Computed values

[PET-MAD-S 1.6 (machine-learned potential)] TiTa2NbN4 (#160), under an applied pressure of 8 GPa: volume = 10.2 Å³/atom
[DFT-PBEsol] Ba3FeN3 (#176): cell length a = 7.961 Å, unit-cell edge length c = 5.577 Å, density = 5.531 g cm⁻³, average nearest-neighbour interatomic distance = 2.188 Å, d_min(Fe–first shell) = 1.722 Å, distance from iron to the furthest atom in its first coordination sphere = 1.722 Å
[DFT-PBE] L11 CuPt: average electron speed at the Fermi level = 7.630 10⁵ m/s
[DFT-r2SCAN] Ca2SrP2O8 (R-3m), +1.2% uniaxial strain along [0001]: me* = 1.52 m_e
[DFT-PBEsol] HfTaC2 (#123) (remark: without LO-TO splitting): ω_max(Γ) = 644 cm^-1
[PET-OMat-S+D3(BJ) (machine-learned potential)] MgF2 (Imma): volume = 18.5 Å³/atom [lab value: MgF2 (P42/mnm): volume 10.88 Å³/atom (diffraction)]
[DFT-r2SCAN] ordered Ga0.75Al0.25P (#156): volume = 20.3 Å³/atom
[DFT-PBEsol] CuAu-ordered Al0.5In0.5As (#115), -0.8% uniaxial deformation along [110]: me* = 0.05 m_e
[SevenNet-0 (machine-learned potential)] Mg2CaSn2S5 (I4/mmm): K0 = 56 GPa
[HSE06@PBE] spinel Y2CdS4 (#227), (001) biaxial strain, ε = +0.5%: theoretical VBM–CBM gap = 2.13 eV
[revTPSS] CsTlTiF6 (#156) (remark: doubtful): me* = 7.37 m_e
[AM05] Pd (Fm-3m), -3% biaxial strain in the (001) plane, other dimensions held: electronic DOS in a window of about ±0.2 eV centered on the Fermi energy = 2.031 states/eV per atom, average electron speed at the Fermi level = 3.096 10⁵ m/s
[DFT-PBEsol] InGaTe2 (I4/mcm): minimum optical phonon frequency ω_min at the Γ point (imaginary modes negative) = -41.82 cm^-1
[MACE-MPA-0 (machine-learned potential)] Au2In2SnSb (#25): minimum optical phonon frequency ω_min at the Γ point (imaginary modes negative) = 17.74 cm^-1
[rSCAN] TiMo2ReS8 (Imm2), -0.5% uniaxial strain along [100]: electronic DOS in a window of about ±0.4 eV centered on the Fermi energy = 0.167 states/eV per atom
[MS2] Cs3NbAl2C3 (#189) (remark: doubtful: the gap is so narrow that the bands may be crossed or inverted): theoretical minimum direct band gap = 0.255 eV
[SevenNet-l3i5 (machine-learned potential)] Na2TaNbO6 (#5): E_f = -2.50 eV per atom
[DFT-r2SCAN] lanthanum yttrium oxide (LaYO3) (#156), (10-10) biaxial strain, ε = +1.5%: strain energy = 1.754 meV atom⁻¹, mean in-plane stress (negative in compression) = 1.377 GPa
[PET-OMat-S (machine-learned potential)] Ba2Mn2Sb3Bi (I4mm): E_f = -0.40 eV per atom
[DFT-PBE] wurtzite MgTe (P63mc): theoretical VBM–CBM gap = 2.37 eV [lab value: band gap 3.49 eV (β, wurtzite, direct)]
[DFT-PBEsol] FeSi-type cobalt monosilicide: volume = 10.6 Å³/atom
[DFT (LDA)] HfNb3O8 (#21): electronic DOS in a window of about ±0.4 eV centered on the Fermi energy = 0.426 states/eV per atom
[DFT-r2SCAN] KCo2SnF9 (#15): maximum spin magnetic moment on a single atom = 3.190 μB
[DFT-PBE] TaNiSi4 (#166): E_f = -0.20 eV per atom
[DFT-PBEsol] 8H-silicon carbide, (10-10) biaxial strain, ε = -0.8%: strain energy = 2.422 meV atom⁻¹, mean in-plane stress (negative in compression) = -4.500 GPa
[DFT-PBE] Li4NbO4 (#87), +1% uniaxial deformation along [100]: volume = 10.9 Å³/atom
[DFT-r2SCAN] Sn2VSe6, two-dimensional (2D) nanosheet: electronic DOS in a window of about ±0.2 eV centered on the Fermi energy = 0.369 states/eV per atom, spin polarization around the Fermi energy = 72.22 %, maximum spin magnetic moment on a single atom = 1.338 μB
[DFT (LDA)] CaFCl (F-43m): minimum optical phonon frequency ω_min at the Γ point (imaginary modes negative) = 134.3 cm^-1, orientationally averaged electronic relative permittivity εr,∞ = 2.873, polarization-averaged long-wavelength refractive index = 1.695, linear birefringence (e-ray index minus o-ray index) = 0.000 [lab value: CaFCl (P4/nmm): refractive index 1.668 (at 589 nm, in the basal plane)]
[DFT-r2SCAN] In5GaAs6 (#115), under an applied pressure of 1.5 GPa: theoretical minimum direct band gap = 0.259 eV
[WC] ordered W0.5Mo0.5 (#65): electronic DOS in a window of about ±0.4 eV centered on the Fermi energy = 0.576 states/eV per atom
[MACE-MPA-0 (machine-learned potential)] In3PAs2 (#25), (001) biaxial strain, ε = -2%: strain energy = 4.624 meV atom⁻¹, mean in-plane stress (negative in compression) = -1.310 GPa
[PET-MAD-S 1.6 (machine-learned potential)] t-zirconia, -1.5% uniaxial deformation along [110]: strain energy = 3.258 meV atom⁻¹, longitudinal stress in uniaxial tension (+) or compression (−) = -6.197 GPa